{"compound": "US2O9", "space_group": "P-1", "method": "r²SCAN+rVV10", "bulk modulus [GPa]": 35}
{"compound": "MnPd15Se32", "space_group": "P-1", "system": "(-111) surface", "method": "r2SCAN", "surface energy σ [J m-2]": 0.56}
{"compound": "MnO2", "space_group": "I4/m", "method": "r²SCAN+U+rVV10", "average volume per atom [Å^3/atom]": 11.2, "experiment": "volume = 11.43 Å³/atom (diffraction)"}
{"compound": "C40 niobium digermanide", "system": "(0001) facet", "method": "r2SCAN", "surface energy σ [J m-2]": 1.86}
{"compound": "Ga4SnSb2Se", "space_group": "I-42m", "system": "Ge(Sb)", "method": "the study of a defect (r²SCAN+rVV10, against HSE06's band edges)", "E_form (mid-gap Fermi level, growth conditions favoring the defect) [eV]": 0.01}
{"compound": "cryolite-type sodium hexafluoroyttrate", "space_group": "P21/c", "method": "r²SCAN+rVV10", "elongation ratio of the Wulff shape": 1.101, "flatness of the Wulff construction": 1.05, "fractional area of the dominant set of symmetry-equivalent faces on the Wulff polyhedron [%]": 19, "weighted surface energy of the Wulff shape [J m-2]": 0.53, "5 nm particle formation energy [eV/atom]": -3.491, "sphericity Ψ of the equilibrium particle shape": 0.95}
{"compound": "Ba7La16Cu4CoPt4O40", "space_group": "P1", "method": "r²SCAN+U", "Debye-averaged speed of sound [km/s]": 2.89, "max. P-wave velocity V_P over all directions [km/s]": 5.49, "speed of the slowest acoustic mode in its slowest direction [km/s]": 2.13, "Z_ac (polycrystalline) [MRayl]": 36.4, "Cahill–Watson–Pohl κ_L,min at T = 300 K [W m-1 K-1]": 0.82}
{"compound": "FeCo", "space_group": "Fd-3m", "system": "dilute Ni solute", "method": "r2SCAN", "solution energy of Ni relative to its pure element [eV]": 0.04, "solution energy of Ni at the solubility limit [eV]": 0.12, "V(cell with one Ni solute) − V(pristine cell) [Å³]": -1.0}